DFT results

compound & space group & system & functional & remark & result & experimental value \\
\hline
(100) ZrTa2WC4 surface & I-4m2, tetragonal & 8.9 Å slab & HSE & doubtful: it includes the strain energy of another functional's geometry & surface energy per unit area 1.52 J/m² & - \\
W3Ru3Pt2 & Pmmm, orthorhombic & neutral platinum vacancy (VPt), 32-atom supercell & r2SCAN+SOC & - & D(E) averaged from about 0.4 eV below to about 0.4 eV above EF 0.652 states/eV per atom & - \\
cubic CuRh2O4 & - & - & HISS & doubtful: this method may have relaxed the cell to another structure than the given one & maximum local spin moment 0.801 Bohr magnetons & CuRh2O4 (tetragonally distorted spinel, I41/amd): ordered moment = 0.56 μB (powder, for Cu, 4 K, neutron scattering) \\
2H β-GaSe & - & substitutional lithium impurity at the gallium site (LiGa), 1/16 substitution & rVV10 & doubtful & ΔE_sub 0.35 eV & - \\